Computed values

Sn3N4 in No. 159 by PET-MAD-S 1.6 (machine-learned potential) -> shear modulus (Hill average) 46.62 GPa, Young's modulus (Hill average) 123.7 GPa, elastic constant C11 185.3 GPa, elastic constant C12 90.16 GPa, elastic constant C13 83.36 GPa, elastic constant C33 188.0 GPa [experiment: Sn3N4 (γ, spinel, Fd-3m): shear modulus 64 GPa (nanoindentation)]
ilmenite-type MgSnO3 in R-3 by DFT-r2SCAN -> shear modulus (Hill average) 84.71 GPa, Young's modulus (Hill average) 216.0 GPa, elastic constant C11 307.7 GPa, elastic constant C12 129.0 GPa, elastic constant C13 84.85 GPa
Y4Sc2InBN8 in No. 6 by PET-OMat-S (machine-learned potential) -> shear modulus (Hill average) 52.47 GPa, Young's modulus (Hill average) 136.6 GPa, Poisson's ratio (Hill average) 0.302, longitudinal speed of sound in a polycrystal 6.070 km/s, transverse speed of sound in a polycrystal 3.235 km/s, elastic Debye temperature 444.9 K
MnFeNi2 in No. 47 by MACE-MPA-0 (machine-learned potential) -> shear modulus (Hill average) 88.96 GPa, Young's modulus (Hill average) 223.6 GPa, highest zone-centre vibration of the computed cell 271.9 cm⁻¹, Poisson's ratio (Hill average) 0.257, longitudinal speed of sound in a polycrystal 5.762 km/s, transverse speed of sound in a polycrystal 3.297 km/s
cubic SrZrO3 in Pm-3m by DFT-PBE -> shear modulus (Hill average) 90.91 GPa, Young's modulus (Hill average) 227.8 GPa, elastic constant C11 313.2 GPa, elastic constant C12 73.53 GPa, elastic constant C44 75.47 GPa [experiment: SrZrO3 (perovskite, Pnma): Young's modulus 170 GPa]
Au3Cu5In8 in No. 164 by SevenNet-0 (machine-learned potential) -> shear modulus (Hill average) 14.62 GPa, Young's modulus (Hill average) 40.94 GPa, elastic constant C11 78.81 GPa, elastic constant C12 61.60 GPa, elastic constant C13 56.39 GPa, elastic constant C33 115.4 GPa
ordered Ta0.25Nb0.75Co2 in No. 160 by PET-OMat-S (machine-learned potential) -> shear modulus (Hill average) 113.0 GPa, Young's modulus (Hill average) 286.7 GPa, elastic constant C11 365.5 GPa, elastic constant C12 132.7 GPa, elastic constant C13 121.6 GPa, elastic constant C33 377.0 GPa
In3BP4 in P-43m by GFN1-xTB (tight binding) -> shear modulus (Hill average) 27.89 GPa, Young's modulus (Hill average) 74.86 GPa, elastic constant C11 107.5 GPa, elastic constant C12 64.79 GPa, elastic constant C44 33.33 GPa, Poisson's ratio (Hill average) 0.342
GeTi2SnO6 in No. 123 by MACE-MPA-0 (machine-learned potential) -> shear modulus (Hill average) 69.29 GPa, Young's modulus (Hill average) 182.8 GPa, elastic constant C11 278.5 GPa, elastic constant C12 118.8 GPa, elastic constant C13 111.0 GPa, elastic constant C33 278.8 GPa
rock-salt CuCl by DFT-PBEsol -> shear modulus (Hill average) 10.20 GPa, Young's modulus (Hill average) 29.28 GPa, energy relative to the wurtzite structure 151.5 meV/atom, Poisson's ratio (Hill average) 0.435, longitudinal speed of sound in a polycrystal 4.121 km/s [experiment: CuCl (F-43m): shear modulus 8.9 GPa, Young's modulus 24.8 GPa; CuCl (zincblende, F-43m): Poisson's ratio 0.396 (Hill average from single-crystal stiffnesses, ultrasonic pulse), longitudinal speed of sound 3.512 km/s (Hill average from single-crystal stiffnesses, ultrasonic pulse)]
ordered Ga0.5Al0.5P in No. 156 by GFN1-xTB (tight binding) -> shear modulus (Hill average) 37.41 GPa, Young's modulus (Hill average) 95.00 GPa, elastic constant C11 123.4 GPa, elastic constant C12 47.79 GPa, elastic constant C13 32.66 GPa, elastic constant C33 145.8 GPa
TaTiRu2 in No. 123 by MACE-MPA-0 (machine-learned potential) -> shear modulus (Hill average) 58.76 GPa, Young's modulus (Hill average) 162.2 GPa, Poisson's ratio (Hill average) 0.380, longitudinal speed of sound in a polycrystal 5.068 km/s, transverse speed of sound in a polycrystal 2.231 km/s, elastic Debye temperature 303.0 K
BaSrRu2O6 in Amm2 by MACE-MPA-0 (machine-learned potential) -> shear modulus (Hill average) 63.92 GPa, Young's modulus (Hill average) 167.1 GPa
Sr3NP in Pm-3m by MACE-MPA-0 (machine-learned potential) -> shear modulus (Hill average) 23.92 GPa, Young's modulus (Hill average) 59.92 GPa, elastic constant C11 77.57 GPa, elastic constant C12 21.65 GPa, elastic constant C44 21.56 GPa, Poisson's ratio (Hill average) 0.252
Ta4N in No. 221 by SevenNet-0 (machine-learned potential) -> shear modulus (Hill average) 36.87 GPa, Young's modulus (Hill average) 104.1 GPa, elastic constant C11 334.9 GPa, elastic constant C12 126.2 GPa, elastic constant C44 15.10 GPa
MgCd3S3Se in No. 160 by PET-OMat-S (machine-learned potential) -> shear modulus (Hill average) 17.37 GPa, Young's modulus (Hill average) 46.78 GPa, elastic constant C11 76.49 GPa, elastic constant C12 41.28 GPa, elastic constant C13 34.49 GPa, elastic constant C33 83.05 GPa
Cd3Sb2 in No. 224 by PET-OMat-S (machine-learned potential) -> shear modulus (Hill average) 2.45 GPa, Young's modulus (Hill average) 7.19 GPa, elastic constant C11 41.96 GPa, elastic constant C12 38.67 GPa, elastic constant C44 3.19 GPa, Poisson's ratio (Hill average) 0.470
Cd2Mg2S3Se in No. 8 by SevenNet-l3i5 (machine-learned potential) -> shear modulus (Hill average) 16.49 GPa, Young's modulus (Hill average) 44.60 GPa, Poisson's ratio (Hill average) 0.352, longitudinal speed of sound in a polycrystal 4.461 km/s, transverse speed of sound in a polycrystal 2.130 km/s, elastic Debye temperature 242.0 K
ordered Ge0.25Si0.75 in No. 156 by GFN1-xTB (tight binding) -> shear modulus (Hill average) 41.50 GPa, Young's modulus (Hill average) 106.3 GPa, elastic constant C11 144.2 GPa, elastic constant C12 54.45 GPa, elastic constant C13 42.04 GPa, elastic constant C33 162.6 GPa
ScLaLuAlO6 in No. 146 by SevenNet-l3i5 (machine-learned potential) -> shear modulus (Hill average) 77.48 GPa, Young's modulus (Hill average) 198.0 GPa, elastic constant C11 297.6 GPa, elastic constant C12 133.3 GPa, elastic constant C13 80.87 GPa, elastic constant C33 198.1 GPa
Cu2NiO3 in No. 131 by PET-MAD-S 1.6 (machine-learned potential) -> shear modulus (Hill average) 34.68 GPa, Young's modulus (Hill average) 97.40 GPa, elastic constant C11 242.8 GPa, elastic constant C12 78.70 GPa, elastic constant C13 140.6 GPa, elastic constant C33 410.5 GPa
wurtzite GaP by GFN1-xTB (tight binding) -> shear modulus (Hill average) 39.14 GPa, Young's modulus (Hill average) 98.78 GPa, elastic constant C11 125.9 GPa, elastic constant C12 46.31 GPa, elastic constant C13 32.77 GPa, elastic constant C33 146.6 GPa [experiment: GaP (F-43m): shear modulus 55.3 GPa (isotropic average of measured elastic constants), Young's modulus 140 GPa]
rock-salt TiN in Fm-3m by GFN1-xTB (tight binding) -> shear modulus (Hill average) 101.3 GPa, Young's modulus (Hill average) 265.7 GPa, elastic constant C11 369.2 GPa, elastic constant C12 167.2 GPa, elastic constant C44 101.5 GPa, Poisson's ratio (Hill average) 0.311 [experiment: shear modulus 173 GPa (Brillouin scattering), Young's modulus 350 GPa, C11 625 GPa (cubic), C12 171 GPa (cubic), C44 163 GPa (cubic), Poisson's ratio 0.19 (cubic)]
MgZnIn4O8 in F-43m by DFT-PBE -> shear modulus (Hill average) 58.24 GPa, Young's modulus (Hill average) 152.4 GPa, elastic constant C11 192.0 GPa, elastic constant C12 103.0 GPa, elastic constant C44 69.73 GPa